First-principles data

At the PBE+D3(BJ) level, a sheet of BiSbTe2Se [R3m] (2 layers) (remark: doubtful) shows a VBM depth below vacuum of 5.46 eV.
According to DFT (PBE), the (11-20) surface plane of LiNbO3-type lithium tantalate (7.8 Å thick) has a VBM depth below vacuum of 6.99 eV.
According to PBE+U, the (1 1 0) surface plane of monoclinic magnesium metavanadate [C2/m] (12.7 Å thick) has a VBM depth below vacuum of 7.09 eV.
According to DFT (PBEsol), the (1 1 0) surface plane of tetragonal YPbPS [P4/mmm] (5.7 Å thick) has a VBM depth below vacuum of 3.16 eV.
At the DFT (PBEsol) level, the (010) surface of Ta2O5 [Cmmm] (13.1 Å film) shows a VBM depth below vacuum of 5.66 eV.
According to r²SCAN+D3(BJ), a two-dimensional crystal of ε-gallium selenide (1-layer slab) has a VBM depth below vacuum of 6.12 eV. Measurements on GaSe (P-6m2) find an ionisation energy of 5.4 eV (ultraviolet photoemission in ultrahigh vacuum).
At the DFT-LDA level, the (1 1 0) surface plane of rock-salt cesium fluoride [Fm-3m] (8.4 Å thick) shows a VBM depth below vacuum of 5.51 eV.
According to HSE06@PBE, the (10-10) surface plane of wurtzite gallium phosphide (10.1 Å thick) has a VBM depth below vacuum of 5.70 eV. In the lab, GaP (F-43m) shows an ionisation energy of 6.05 eV.
At the PBE0@PBE level, a two-dimensional crystal of 1T-SnSSe (3 monolayers) (remark: doubtful) shows a VBM depth below vacuum of 7.23 eV.
At the rSCAN level, a two-dimensional crystal of monoclinic ordered SnS0.5Se1.5 [C2/m] (2 monolayers) shows a VBM depth below vacuum of 6.35 eV.
At the DFT (PBEsol) level, the (0 0 1) surface plane of tetragonal ordered Sn0.5Si0.5O2 [P-421m] (11.9 Å thick) shows a VBM depth below vacuum of 5.27 eV.
According to LAK, the (10-10) surface plane of trigonal Pb6S5Se [P-3m1] (3.7 Å thick) has a VBM depth below vacuum of 4.67 eV.
At the DFT (PBEsol) level, the (11-20) surface plane of trigonal zinc silicon nitride [P3m1] (6.1 Å thick) shows a VBM depth below vacuum of 5.44 eV.
According to MS2, a two-dimensional crystal of boron nitride has a VBM depth below vacuum of 5.89 eV.
According to PBEsol+D3(BJ), the (10-10) surface plane of wurtzite cadmium selenide [P63mc] (14.9 Å thick) has a VBM depth below vacuum of 5.68 eV. As measured, CdSe (P63mc) has an ionisation energy of 6.65 eV.
At the DFT (PBEsol) level, the (11-20) surface of CGeSi6 [P3m1] (3.7 Å film) shows a VBM depth below vacuum of 5.05 eV.
At the rSCAN level, the (0 1 0) surface plane of löllingite (iron diarsenide) (11.7 Å thick) (remark: doubtful) shows a VBM depth below vacuum of 5.13 eV.
According to DFT-LDA, the (1 1 0) surface plane of periclase (magnesium oxide) (9.0 Å thick) has a VBM depth below vacuum of 5.03 eV. When MgO (Fm-3m) is measured, the ionisation energy is 6.7 eV (MIES).
According to DFT-LDA, the (11-20) surface plane of trigonal ordered ZnS0.25Se0.5Te0.25 [P3m1] (4.0 Å thick) has a VBM depth below vacuum of 6.22 eV.
According to HSE06 hybrid DFT, the (1 1 0) surface plane of zinc-blende Si0.5Ge0.5 [F-43m] (H-capped slab of thickness 7.9 Å) has a VBM depth below vacuum of 5.04 eV.
At the HSE06@PBE level, the (1 1 0) surface plane of cubic lithium antimonide [Fm-3m] (11.5 Å thick) shows a VBM depth below vacuum of 4.27 eV. When Li3Sb (α, Na3As type, P63/mmc) is measured, the ionisation energy is 3.9 eV (photoemissive threshold).
At the HSE06@PBE level, a two-dimensional crystal of rhombohedral Hf3S5Se [R3] (3 monolayers) shows a VBM depth below vacuum of 6.70 eV.
According to r²SCAN+D3(BJ), the (110) surface of zinc-blende GaSb [F-43m] (8.8 Å film) has a VBM depth below vacuum of 4.79 eV. In experiments on it, the ionisation energy is 4.79 eV (single crystal, (110) face, 1x1 surface).
According to r2SCAN meta-GGA, the (0001) surface plane of rhombohedral bismuth oxide [R-3c] (9.2 Å thick) has a VBM depth below vacuum of 4.11 eV.